Within GGA-PBEsol, Zn₇S₅Se₂ (I4̄m2) (strained +3.38% in shear between [001] and [100]) is found to have an average electron effective mass of 0.14 m_e.
V₂O₅ (vanadium(V) oxide) (I4/mmm) was studied in PET-OMAD-S (machine-learned potential), where its atomic volume equals 15.2 Å3/atom. As measured, V2O5 (Pmmn) has a volume of 12.65 Å³/atom (diffraction).
Within PET-OMat-S (machine-learned potential), RbYCr₂O₆ (P4/mmm) is found to have a lowest q = 0 optical phonon frequency ν_opt (minus sign if imaginary) of -105.1 cm⁻¹.
Within PET-MAD-S 1.6 (machine-learned potential), Li₂MgZrO₄ (I4̄m2) (+1.6% [001] uniaxial strain, lateral dimensions fixed) is found to have a lowest q = 0 optical phonon frequency ν_opt (minus sign if imaginary) of -108.9 cm⁻¹.